## strontium iridium germanide (SrIr4Ge2) (P4_2/mnm), element: Ge
PBEsol, harmonic results
1D u_rms (Ge, 298 K, PBEsol): 0.0657 Å

## beta-GaS, temperature: 300, carriers: holes, doping: 19
phonons at Γ and the response to a field (r2SCAN+rVV10) results
static dielectric constant used in AMSET: 8.1
effective energy of the polar optical phonons: 44 meV

## AuTh4Se3 (I4/mmm)
r2SCAN+rVV10 results
ρ: 10.58 g/cm^3
decomposition energy ΔEd (compound minus competing phases): -10 meV per atom
cohesive energy: 6.18 eV per atom
electronic DOS g(EF): 0.63 per eV per atom

## Zr6MoZn5 (Cmmm)
r²SCAN results
rigidity modulus: 45 GPa
elastic modulus: 120 GPa

## Mg2Sn2AsP3 (C2), gap: own, wavelength: 1550, thickness: 500
r2SCAN with independent particles and r2SCANh's gap results
spread in the absorption edge across light polarizations: 0.11 eV
α at λ = 1550 nm: 0.00 per μm
theoretical maximum solar cell efficiency for a film 500 nm thick: 18.7 %
IPA optical dielectric constant: 8.13

## Ag2SiTe2Se (Cmc2_1)
HSE06+D3 results
ΔHf: -0.13 eV per atom

## Cu3SbTe4 (I-42m), temperature: 300, mass of: Te, mass: 55.5
Boltzmann equation in r2SCAN, with Te's mass set to 55.5 results
remark: without scattering by electrons; metallic, and in good metals electrons carry most of the heat; the lattice part leaves out scattering by electrons, so may be too high
r2SCAN Boltzmann-transport lattice thermal conductivity κ_lat at 300 K, averaged over x, y and z, with the mass of one element artificially changed: 7.43 W/m-K
maximum directional κL at 300 K from the r2SCAN phonon Boltzmann transport equation with one element's mass modified: 7.94 W/m-K
lowest directional κL at 300 K (r2SCAN, phonon BTE, mass of one element altered): 6.41 W/m-K
κL,max/κL,min at 300 K (r²SCAN, BTE, mass of one element modified): 1.24
κ_lat (avg., isotopically pure, 300 K, r2SCAN-BTE, mass of one element modified): 7.51 W/m-K
r2SCAN phonon thermal conductivity in the a direction at 300 K from Boltzmann transport theory with one element's mass artificially altered: 7.94 W/m-K

## TiCuSiAs (P4/nmm)
r²SCAN results
ΔHf: -0.51 eV per atom

## CaScPd2 intermetallic (P4/mmm)
r²SCAN results
rigidity modulus: 31 GPa
elastic modulus: 83 GPa

## CuIn2PSe2 (I-4m2)
HSE06 results
calculated E_gap: 0.81 eV

## Ba3Te2O9 (P63/mmc)
r2SCAN+rVV10 results
cell volume per atom: 15.1 A^3/atom
observed: volume = 15.19 Å³/atom (diffraction)

## C15 ScNi2, (331) surface plane, no spin
r²SCAN results
surface energy per unit area: 2.08 J/m^2

## manganese cobalt silicide (Mn3CoSi4) (R3)
r²SCAN results
width of the energy window where the principal components of Re ε differ in sign: 0.00 eV
C*: 2
CIELAB L*: 74
CIE a*: -1
yellowness (b*): 2
lowest plasma energy Ep over electric-field directions: 1.93 eV

## Ti4GeN2 (Cmcm)
r²SCAN results
cell volume per atom: 12.3 A^3/atom

## Mg3MoO6 (R-3)
r2SCAN+rVV10 results
remark: without LO-TO splitting
maximum zone-center phonon frequency (no LO-TO splitting): 836 cm-1

## CuGa2AsS2 (I-4m2)
r²SCAN results
calculated minimum vertical gap between the valence and conduction bands: 0.39 eV